Computed values

[PBEsol] Cr3Si-type AlMo3: cell volume per atom = 15 Å^3/atom
[r2SCAN] GaIr3Mn2 in P4/mmm, no. 123: cell volume per atom = 14 Å^3/atom
[r2SCAN] Tl3Pd5 in Pbcm, no. 57: cell volume per atom = 19 Å^3/atom
[r2SCAN+rVV10] Ba9Sb2Te6 in R-3, no. 148: cell volume per atom = 46 Å^3/atom
[HSE06] TaAgTeO6 in P312, no. 149: cell volume per atom = 14 Å^3/atom
[r2SCAN] Mg15SrO16 in Im-3m, no. 229: cell volume per atom = 10 Å^3/atom
[r2SCAN] Hf2CuB3 in P-3m1: cell volume per atom = 11 Å^3/atom
[r2SCAN+rVV10] TiCu2Cs2GeO6 in P2/c, no. 13: cell volume per atom = 18 Å^3/atom
[r2SCAN0] VBaO3Br in Pnma, no. 62: cell volume per atom = 24 Å^3/atom
[r2SCAN] zinc orthoperiodate in R3, no. 146: cell volume per atom = 11 Å^3/atom
[r2SCAN] Rb6NaLa3Th2O12 in Pnnm: cell volume per atom = 19 Å^3/atom
[r2SCAN+U+rVV10] MoCu8Tl23IBr47 in P1, no. 1: cell volume per atom = 29 Å^3/atom
[r2SCAN] cesium dimolybdate in P-1, no. 2: cell volume per atom = 22 Å^3/atom [measured: Cs2Mo2O7 (P21/c): volume 19.39 Å³/atom (293 K, diffraction)]
[r2SCAN] Sn4Cu2Ni in C2/m, no. 12: cell volume per atom = 19 Å^3/atom
[r2SCAN] hafnium digermanide in Cmcm, no. 63: cell volume per atom = 18 Å^3/atom [measured: volume 18.03 Å³/atom (diffraction)]
[r2SCAN+rVV10] MgSb6 in C2/m, no. 12: cell volume per atom = 36 Å^3/atom
[vdW-DF3-opt2] AlNH2F2 in Cc, no. 9: cell volume per atom = 8 Å^3/atom
[r2SCAN] PtHo in Cmcm, no. 63: cell volume per atom = 22 Å^3/atom
[r2SCAN+rVV10] K5AgO2S in P4/mmm: cell volume per atom = 27 Å^3/atom
[HSE06] VCa2O4 in Pbam, no. 55: cell volume per atom = 12 Å^3/atom
[r2SCAN+U] V7Nb7NiAsO32 in P1, no. 1: cell volume per atom = 11 Å^3/atom
[r2SCAN+U] Ni4OF6 in P4/mbm: cell volume per atom = 13 Å^3/atom
[r2SCAN] Sr2Sb2O7 in Fd-3m: cell volume per atom = 14 Å^3/atom
[PBEsol] Nb3LaO9 in Pna2_1, no. 33: cell volume per atom = 14 Å^3/atom
[r2SCAN+rVV10] Ag3YTe3 in R-3, no. 148: cell volume per atom = 27 Å^3/atom
[r2SCANh] CrRu12Ge10As in P3: cell volume per atom = 14 Å^3/atom
[r2SCAN] Ba24In16P31Cl in P1: cell volume per atom = 31 Å^3/atom
[PBEsol] Sn3Ta3Ti9C8As3 in Pm, no. 6: cell volume per atom = 14 Å^3/atom
[r2SCAN+rVV10] Al2In2CuF15 in P-1, no. 2: cell volume per atom = 12 Å^3/atom
[r2SCAN] ZnB6N6 in Cm, no. 8: cell volume per atom = 11 Å^3/atom
[r2SCAN] ScZr2V3N3 in P4/nmm: cell volume per atom = 13 Å^3/atom
[r2SCAN] β-gallium(II) sulfide in P6_3/mmc, no. 194: cell volume per atom = 23 Å^3/atom [measured: volume 21.57 Å³/atom (diffraction)]